1. Li4Y3GaSe8 [R3m]: PBE mean atomic volume 28.4 A^3/atom
2. Ti3Si3N8 [Pm]: WC E_form -1.45 eV/atom
3. Ru2GeSi [P21]: rev-vdW-DF2 (remark: doubtful: it includes the strain energy of another functional's geometry) E_form -0.41 eV/atom
4. ordered Ga0.4Al0.6As [I-4m2], +0.8% biaxial strain in the (001) plane: CHGNet 0.3.0 (machine-learned potential) mean atomic volume 23.7 A^3/atom
5. Ag3Cu3Sn2 [Pm], -2% biaxial strain in the (100) plane: PBE DOS within ~0.2 eV of EF 0.288 states/eV per atom, E_strained − E_unstrained 4.349 meV/atom, mean in-plane stress (negative in compression) -2.203 GPa
6. NiAs-type CuSn: PBEsol mean atomic volume 18.3 A^3/atom [expt.: volume 19.33 Å³/atom (diffraction)]
7. In4S3Te3 [C2/m], -2% biaxial strain in the (100) plane: r2SCAN+rVV10 a 20.34 angstrom, cell parameter along the b axis 3.885 angstrom, c-axis lattice parameter 6.922 angstrom, mass density 5.716 g cm⁻³, avg. NN distance rNN 2.654 angstrom, shortest Te–neighbor distance in the first coordination shell 2.791 angstrom
8. TiW2NbSi4 [Pmm2], +2.4% uniaxial strain along [100], other dimensions held: revTPSS DOS within ~0.2 eV of EF 0.495 states/eV per atom